DFT results

Within PBEsol + spin-orbit coupling, Sc2MgIr4In (P4/mmm) is found to have a superconducting temperature at other mu star (0.10) of 0.00 K and a superconducting temperature at other mu star (0.16) of 0.00 K. As measured, SiO2 (rutile (stishovite), P42/mnm) has a highest zone-centre phonon of 967 cm⁻¹ (Raman scattering). high cristobalite (silica) was studied in r2SCAN (remark: has imaginary modes; without LO-TO splitting), where its highest zone-center phonon equals 1215 cm-1.